{"compound": "2H-GaSb", "method": "PBE+D3", "shear modulus (Hill average) [GPa]": 29.26, "Young's modulus (Hill average) [GPa]": 73.26, "elastic constant C11 [GPa]": 92.10, "elastic constant C12 [GPa]": 32.34, "elastic constant C13 [GPa]": 21.28, "elastic constant C33 [GPa]": 109.0, "measured": "GaSb (F-43m): shear modulus = 34.2 GPa (isotropic average of measured elastic constants), Young's modulus = 85 GPa (polycrystal, 298 K)"}
{"compound": "NbTi₃Si₄", "space_group": "Pmmm", "system": "under biaxial strain of -1.2% in the (001) plane", "method": "GGA-PBEsol", "volume [Å³ per atom]": 14.3}
{"compound": "Na₃ScF₆", "space_group": "Fm3̄m", "method": "AM05", "remark": "doubtful", "hole mass (harmonic mean over directions) [m_e]": 3.579}
{"compound": "SiGe₇", "space_group": "P4̄3m", "system": "under biaxial strain of +1.6% in the (111) plane", "method": "r²SCAN", "remark": "doubtful: so small a gap may close between the k-points", "calculated band gap [eV]": 0.05}
{"compound": "AgFeO₂", "space_group": "Cmcm", "system": "under uniaxial strain of +3% in the [100] direction", "method": "HSE03", "largest spin moment on one atom [μB]": 4.063}
{"compound": "ZnSiN2", "space_group": "P3m1", "system": "+0.8% uniaxial strain along [1-100]", "method": "r²SCAN", "calculated band gap [eV]": 1.08}
{"compound": "stannite Cu2CdGeSe4", "space_group": "I-42m", "method": "r²SCAN", "lattice constant a [Å]": 5.778, "lattice constant c [Å]": 11.08, "density [g/cm³]": 5.638, "mean distance to the nearest neighbour [Å]": 2.440, "shortest distance from Se to its first shell of neighbours [Å]": 2.407, "longest distance from Se to its first shell of neighbours [Å]": 2.666, "measured": "a = 5.747 Å (α, stannite type), density = 5.45 g/cm³ (α, stannite type)"}
{"compound": "SrTiO3", "space_group": "P4mm", "method": "GGA-PBEsol", "volume [Å³ per atom]": 11.9, "measured": "SrTiO3 (Pm-3m): volume = 11.85 Å³/atom (diffraction)"}
{"compound": "InB₇N₈", "space_group": "Cmm2", "system": "under an applied pressure of 2 GPa", "method": "r2SCAN+rVV10", "remark": "doubtful", "hole mass (harmonic mean over directions) [m_e]": 0.687}
{"compound": "KAu3S2", "space_group": "C2/m", "system": "+2.25% uniaxial strain along [001], other dimensions held", "method": "revPBE+D3(BJ)", "calculated band gap [eV]": 1.28}
{"compound": "PdPt₂Ni", "space_group": "Pmmm", "system": "under uniaxial strain of -1.2% in the [010] direction", "method": "GGA-PBE", "volume [Å³ per atom]": 14.4}
{"compound": "Zr2Ga3Al3", "space_group": "P-4m2", "method": "GGA-PBE", "density of states within about 0.2 eV of the Fermi level [states/eV per atom]": 0.467}
{"compound": "PtNi₅", "space_group": "Pmmm", "system": "under uniaxial strain of -3% in the [001] direction", "method": "GGA-PBEsol", "calculated band gap [eV]": 0.00}
{"compound": "WMoO₆", "space_group": "P4mm", "method": "SCAN", "remark": "doubtful: it includes the strain energy of another functional's geometry", "formation energy [eV per atom]": -2.18}
{"compound": "CdS", "space_group": "F-43m", "system": "on the lattice of CdSe", "method": "PET-OMAD-S (machine-learned potential)", "longitudinal speed of sound in a polycrystal [km/s]": 3.691, "transverse speed of sound in a polycrystal [km/s]": 2.114, "elastic Debye temperature [K]": 229.8, "measured": "unstrained CdS (P63mc): longitudinal speed of sound = 4.47 km/s, transverse speed of sound = 1.8 km/s (300 K); unstrained CdS (hexagonal, P63mc): Debye temperature = 215 K"}
{"compound": "MgLaAlO₄", "space_group": "I4mm", "method": "TPSS", "mean electron effective mass [electron masses]": 0.35}
{"compound": "BN", "space_group": "P6₃/mmc", "system": "under biaxial strain of +1.2% in the (0001) plane", "method": "rVV10", "remark": "doubtful", "lattice constant c [Å]": 6.704, "measured": "unstrained BN (hexagonal (h-BN), P63/mmc): a = 2.5, c = 6.6 Å"}
{"compound": "Cu₂Co₃", "space_group": "P3̄m1", "method": "PW91", "calculated band gap [eV]": 0.00}
{"compound": "W₂S₃Te", "space_group": "Pmc2₁", "system": "ε = -3.6% along [100], all other strain components zero", "method": "r2SCAN+rVV10", "hole mass (harmonic mean over directions) [m_e]": 1.067}
{"compound": "AuGaGeSe4", "space_group": "I-4", "system": "+4.5% shear strain between [001] and [100]", "method": "GGA-PBE", "mean distance to the nearest neighbour [Å]": 2.453, "shortest distance from Ga to its first shell of neighbours [Å]": 2.457, "longest distance from Ga to its first shell of neighbours [Å]": 2.486}
{"compound": "InCl₃", "system": "ultrathin sheet", "method": "GGA-PBE", "formation energy [eV per atom]": -1.16}
{"compound": "CaCuP", "space_group": "P6₃/mmc", "method": "GGA-PBEsol", "remark": "doubtful: the average over energy may be far from the value at the Fermi level itself, and can even change the other way", "density of states within about 0.2 eV of the Fermi level [states/eV per atom]": 0.100}
{"compound": "FeRhPdNi", "space_group": "Pmmm", "method": "SevenNet-0 (machine-learned potential)", "remark": "doubtful: it relaxed to a cell whose proportions differ from the given one's by over 8%", "lowest optical phonon at the zone centre (negative if imaginary) [cm⁻¹]": 105.8}
{"compound": "L12 Ni3Fe", "space_group": "Pm-3m", "method": "GGA-PBE", "density of states within about 0.2 eV of the Fermi level [states/eV per atom]": 0.730, "mean Fermi velocity [10⁵ m/s]": 3.305, "spin polarisation near the Fermi level [%]": -59.31, "largest spin moment on one atom [μB]": 2.868, "measured": "ordered moment = 2.99 μB (Cu3Au type, for Fe, ordered state)"}